Be1 S4 Zn3 (P3m1) ((11-20) biaxial strain, ε = -2%) was studied in PBE0@PBE, where its calculated minimum direct energy gap equals 4.674 eV. cubic antiperovskite Sr<sub>3</sub>PbO was studied in PBE, where its calculated band-gap energy equals 0.00 eV. Within PBEsol, Na2 Ni1 O2 (Immm) (+3% uniaxial strain parallel to [100]) is found to have a mean atomic volume of 12.4 Å^3/atom. In the lab, unstrained Na2 Ni1 O2 (Cmc21) shows a volume of 11.84 Å³/atom (diffraction). Ni6PSn2 (P-62m) was studied in MACE-MPA-0 (machine-learned potential), where its elastic stiffness coefficient c<sub>44</sub> equals 34.35 GPa. Within r2SCAN, Hf1 O5 W1 (Pmm2) ((001) biaxial strain, ε = -1%) is found to have a lattice constant a of 3.808 Å, a unit-cell parameter b of 13.08 Å, a unit cell dimension c of 3.900 Å, a theoretical density of 7.564 g/cm^3, a mean nearest-neighbour distance of 1.875 Å and a shortest bond length from O to its first coordination sphere of 1.759 Å. Within revPBE, Co1 Ni3 Pd1 Pt3 (P-4m2) is found to have an E<sub>f</sub> of -0.06 eV per atom. Within non-SCC DFTB (tight binding), low quartz (silica) is found to have a relative energy vs. the Pccn polymorph of -13.39 meV atom⁻¹. Al1 As2 B1 (P-3m1) was studied in r2SCAN+rVV10, where its mean atomic volume equals 15.9 Å^3/atom.